DFT results

Task: estimate the r2SCAN result for Au2Si2Y (space group P4/nmm).
Answer: cell volume per atom 18.6 Å^3/atom

Q: What does r2SCAN give for Ca2O7Ta2 (space group P2_1) (temperature: 300)?
A: The phonon thermal conductivity along the c axis at 300 K from r2SCAN Boltzmann transport calculations is 1.73 W/m-K.

Task: estimate the r2SCAN result for ReTa2W(112) surface (space group Cmmm).
Answer: work function 4.72 eV

Task: estimate the Boltzmann equation in r2SCAN result for O12Sc4Ti3 (space group P-1).
Answer: proportion of κL due to wave-like phonon tunnelling at 300 K (Boltzmann equation, r2SCAN) 36.63 %, ratio of maximum to minimum directional lattice thermal conductivity at 300 K from the Boltzmann transport equation with the r2SCAN functional 1.35, lowest directional κL at 300 K (r2SCAN) 2.80 W/m-K, r2SCAN Boltzmann-equation mean phonon linewidth relative to frequency at 300 K 3.81 % and r2SCAN BTE lattice thermal conductivity at 300 K, averaged over x, y and z 3.26 W/m-K

Task: estimate the HSE06+D3 result for Tl2O (space group P-3m1).
Answer: cell volume per atom 22.0 Å^3/atom
Measurements on Tl2O (R-3m) find a volume of 22.51 Å³/atom (diffraction).

Q: What does Boltzmann equation in r2SCAN+rVV10 give for GeN2Zn (space group I-42d) (temperature: 300)?
A: The average κ_lat (r2SCAN+vdW, 300 K) is 68.1 W/m-K, the minimum principal component of κph(300 K) from the BTE at the r²SCAN level is 65.37 W/m-K, the ratio of maximum to minimum directional lattice thermal conductivity at 300 K from the Boltzmann transport equation with the r2SCAN functional is 1.12, the r2SCAN Boltzmann-equation mean phonon linewidth relative to frequency at 300 K is 0.60 % and the proportion of κL due to wave-like phonon tunnelling at 300 K (Boltzmann equation, r2SCAN) is 0.00 %.

Q: What does r2SCAN give for Cu2La4Ni5 (space group P2/m)?
A: The formation enthalpy is -0.21 eV/atom.

Task: estimate the r2SCANh result for As2Zn (space group Pna2_1).
Answer: total (electronic + ionic) dielectric constant 10.8
Measurements on As2Zn (P21/c) find a static permittivity of 15.

Task: estimate the PBEsol result for CaLa4Ti4O15 (space group P-3c1).
Answer: total (electronic + ionic) dielectric constant 80.4
In the lab, it shows a static permittivity of 41 (ceramic, microwave frequency).

Q: What does r2SCAN give for C5LiNb6O2 (space group R-3m)?
A: The cell volume per atom is 11.0 Å^3/atom.

Task: estimate the r2SCAN result for B2Cs2O12RbTa3 (space group Amm2).
Answer: formation enthalpy -2.81 eV/atom

Task: estimate the r2SCAN result for Bi2Hf4Ir3Pt2ScSn2Te (space group Imm2).
Answer: net magnetization 0.00 μ_B/atom

Q: What does r2SCAN give for Ca2Bi2O7 (space group Imma)?
A: The formation enthalpy is -1.86 eV/atom.

Task: estimate the r2SCAN result for N8Si5Sr2 (space group Cc).
Answer: cell volume per atom 12.5 Å^3/atom

Task: estimate the r2SCAN result for Be4Cu3Pd(114) surface (space group I4/mmm).
Answer: work function 5.06 eV

Task: estimate the r2SCAN+U result for CrMn2O8Ti2 (space group P1).
Answer: formation enthalpy -2.65 eV/atom

Q: What does r2SCAN give for pyrite-type MnS2?
A: The highest magnetic moment on any atom is 4.28 μ_B, the magnetisation μ0M is 0.00 T and the ferromagnetic stabilization energy relative to the lowest competing magnetic order is -115 meV per magnetic atom.
As measured, it has an ordered moment of 5 μB (for Mn, 4.2 K).

Q: What does r2SCAN+U give for Cr3CsNi2O12Tl (space group P2_13) (remark: the magnetic order is undecided)?
A: The highest magnetic moment on any atom is 1.70 μ_B, the magnetisation μ0M is 0.00 T and the ferromagnetic stabilization energy relative to the lowest competing magnetic order is -1 meV per magnetic atom.

Task: estimate the r2SCAN result for Pb5Pd2Te2 (space group R-3m).
Answer: energy width of the hyperbolic regime 0.00 eV, CIELAB chroma 9, lightness L* 87, a* (CIE 1976 L*a*b*) 0.00, b* 9 and plasma energy (minimum over polarisation directions) 4.26 eV

Q: What does r2SCAN give for SiTa (space group Pnma)?
A: The net magnetization is 0.00 μ_B/atom.

Q: What does r2SCAN give for AlIrSc2 (space group F-43m)?
A: The compression modulus is 136 GPa.

Task: estimate the r2SCAN result for D019 Ir3W.
Answer: modulus of rigidity 211 GPa and Young's modulus E 534 GPa

Task: estimate the r2SCAN result for MgO6Sn2W (space group R3).
Answer: computed E_gap 1.47 eV

Task: estimate the r2SCAN+rVV10 result for La3Sb4Te4Y (space group P4mm).
Answer: cell volume per atom 30.3 Å^3/atom

Task: estimate the HSE06 result for Cu2Li4NbS8V (space group P-4m2).
Answer: formation enthalpy -1.08 eV/atom

Task: estimate the PBEsol result for PaSi3(111) surface (space group Pm-3m).
Answer: work function 3.73 eV

Q: What does r2SCAN give for antifluorite Be2Si?
A: The r.m.s. velocity on the Fermi surface is 6.24 10⁵ m/s.

Q: What does r2SCAN+U give for CuO2V (space group C2/m)?
A: The ρ_calc is 5.38 g/cm³ and the energy relative to competing phases is 49 meV/atom.

Q: What does HSE06 give for GeMgO3 ilmenite?
A: The formation enthalpy is -2.20 eV/atom.
In the lab, GeMgO3 (phase not stated) shows a formation enthalpy of -1208.3 kJ/mol (298 K).

Q: What does r2SCAN+rVV10 give for Sc2Se4Sn (space group Pnma)?
A: The compression modulus is 55 GPa.

Q: What does an independent-particle absorption spectrum (r2SCAN, shifted to HSE06's gap) give for AlAs4Cu (space group P4_1) (gap: HSE06, wavelength: 589, thickness: 500)?
A: The computed absorption onset relative to the band gap is 0.42 eV, the optical constant n at 589 nm is 4.27 and the Δn at 589 nm is 0.301.

Task: estimate the HSE06 result for AlGeK6NaO7 (space group P2_13).
Answer: cell volume per atom 17.6 Å^3/atom